According to r2SCAN, PbSiO3 (Pna21) has an atomic volume of 16 A^3/atom. Measurements on PbSiO3 (P2/c) find a volume of 14.93 Å³/atom (diffraction).
According to r2SCAN+U, MnAs2O4 (P21) has an atomic volume of 16 A^3/atom.
At the r2SCAN level, Cd$_{11}$Pd$_6$Ca$_2$ (No. 166) shows an atomic volume of 20 A^3/atom.
According to r2SCAN, NaFeO3 (Pm-3m) has an atomic volume of 10 A^3/atom.